Simulation summary

Within PBE+D3(BJ), VSnS₄ [No. 164] (+2% uniaxial strain along [1-100]) is found to have an avg. transverse strain εT of -0.596 %.
CrGaS2I2 [Pmm2] was studied in DFT (LDA) (remark: doubtful: it includes the strain energy of another functional's geometry), where its formation enthalpy equals -0.75 eV atom⁻¹.
Within PBE+D3(BJ), Mo4SSe7 [P3m1] (-0.8% biaxial strain in the (0001) plane) is found to have a harmonic mean of the directional hole effective masses of 1.177 mₑ, a ΔE vs. the undeformed cell of 1.911 meV/atom and an avg. in-plane stress (+ = tension) of -1.866 GPa.
Ni2SSe [P3m1] was studied in rev-vdW-DF2, where its D(E) averaged from about 0.4 eV below to about 0.4 eV above EF equals 0.806 states/eV per atom.
Within DFT-PBE, cobalt(II) orthosilicate [No. 227] (+1% biaxial strain in the (001) plane, other dimensions held) is found to have a nearest-neighbor distance averaged over all atoms of 1.794 Å, a shortest Si–neighbor distance in the first coordination shell of 1.670 Å and a d_max from Si to its first coordination shell of 1.670 Å.
Mo₆Cu₇ [No. 166] (+3% biaxial strain in the (0001) plane, other dimensions held) was studied in DFT (LDA), where its D(E) averaged from about 0.4 eV below to about 0.4 eV above EF equals 0.838 states/eV per atom, its ΔE vs. the undeformed cell equals 38.91 meV/atom and its avg. in-plane stress (+ = tension) equals 14.89 GPa.
Within DFT-PBEsol, InScO3 [R3m] is found to have a stiffness matrix element C13 of 88.64 GPa, a stiffness matrix element C33 of 257.5 GPa, a stiffness matrix element C44 of 56.90 GPa, an isotropic Poisson ratio (VRH) of 0.343, a longitudinal wave speed cL in a polycrystal of 6.697 km/s and a vt (polycrystal) of 3.273 km/s.
Tl2LiSbI6 [Fm-3m] was studied in DFT-r2SCAN, where its harmonic mean of the directional hole effective masses equals 1.187 mₑ.
cadmium metagermanate [No. 167] (+2% biaxial strain in the (0001) plane) was studied in DFT-PBEsol, where its lowest ω_opt(Γ) (< 0 if imaginary) equals 70.17 1/cm.
Within DFT-PBEsol, CuPt-ordered InAs₀.₅Sb₀.₅ is found to have a formation enthalpy of -0.11 eV atom⁻¹.
MnFe₃ [No. 10] was studied in WC, where its computed energy band gap equals 0.00 eV.
Within DFT-PBEsol, PtNi₃ [No. 166] is found to have an atomic volume of 11.9 Å³ per atom.
ZrGe3O8 [Pmmm] was studied in rigid-ion Morse (force field), where its atomic volume equals 10.3 Å³ per atom.
Hf₂PtNiSn₂ [No. 160] was studied in MACE-MPA-0 (machine-learned potential), where its GH equals 62.14 GPa, its aggregate Young's modulus Y (VRH) equals 162.1 GPa, its stiffness matrix element C11 equals 222.1 GPa, its stiffness matrix element C12 equals 99.92 GPa, its stiffness matrix element C13 equals 94.28 GPa and its stiffness matrix element C33 equals 222.6 GPa.
Within rev-vdW-DF2, ordered GeS₀.₂₅Se₀.₇₅ [No. 6] is found to have a formation enthalpy of -0.28 eV atom⁻¹.
Fe₂Co₃Ni₃ [No. 115] was studied in MEAM (force field), where its compression modulus equals 200 GPa.
Within DFT-PBE, Mg3Zn2Cd3Se8 [Pm] (remark: doubtful: it includes the strain energy of another functional's geometry) is found to have a formation enthalpy of -0.85 eV atom⁻¹.
VAl [No. 123] (on the lattice of TiAl) was studied in DFT-PBE, where its magnetization M equals 0.00 μ_B/atom.
Experiment gives unstrained PbS0.5Se0.5 (alloy, Fm-3m) a band gap of 0.33 eV (300 K). ordered PbS₀.₅Se₀.₅ [No. 123] (+1% uniaxial strain along [001]) was studied in WC, where its computed minimum direct band gap equals 0.232 eV.
Within MACE-MPA-0+D3(BJ) (machine-learned potential), orthorhombic perovskite potassium niobium oxide (started as Amm2) is found to have a relative energy vs. the P4mm polymorph of -1.18 meV/atom.
Measurements on CaS (Fm-3m) find a smallest direct gap of 5.34 eV (NaCl type, single crystal, 2 K, direct gap at X point). B1 calcium sulphide was studied in PBE0, where its computed minimum direct band gap equals 5.609 eV.
Within DFT-PBE, magnesium germanium nitride [No. 156] is found to have a formation enthalpy of -0.36 eV atom⁻¹.
SbTaBi₂I₂ [No. 187] was studied in DFT (LDA), where its D(E) averaged from about 0.2 eV below to about 0.2 eV above EF equals 0.711 states/eV per atom.
Within DFT-PBE, Y₆Ni₂Cd [No. 71] is found to have a largest atomic spin magnetic moment of 0.000 μB.
HfZrTi2O8 [I-4] was studied in PBE0, where its computed minimum direct band gap equals 5.667 eV.
cubic rubidium zinc fluoride was studied in r²SCAN+D4, where its static relative permittivity equals 7.3.
Within AM05, CuAg [No. 221] is found to have a computed energy band gap of 0.00 eV.
Experiment gives unstrained CuInO2 (R-3m) a volume of 13.60 Å³/atom (diffraction). delafossite copper indium oxide [No. 166] (-1% biaxial strain in the (0001) plane) was studied in DFT-PBEsol, where its atomic volume equals 13.5 Å³ per atom.
Within DFT-PBEsol, Heusler MnNi2Sb [Fm-3m] is found to have a largest atomic spin magnetic moment of 3.423 μB.
ordered Zn₀.₅Cd₀.₂₅Hg₀.₂₅Te [No. 111] was studied in PBE+D3(BJ) (remark: doubtful: it includes the strain energy of another functional's geometry), where its formation enthalpy equals -0.29 eV atom⁻¹.
As measured, AuY (Pm-3m) has a volume of 22.54 Å³/atom (diffraction). CsCl-type AuY was studied in DFT-PBEsol, where its atomic volume equals 22.3 Å³ per atom.
An ultrathin sheet of HfSn₃Se₆S₂ (+0.75% biaxial strain in its plane) was studied in DFT-PBEsol, where its nearest-neighbor distance averaged over all atoms equals 2.648 Å, its height difference Δz between the highest and lowest atoms equals 3.205 Å, its shortest Sn–neighbor distance in the first coordination shell equals 2.621 Å and its d_max from Sn to its first coordination shell equals 2.713 Å.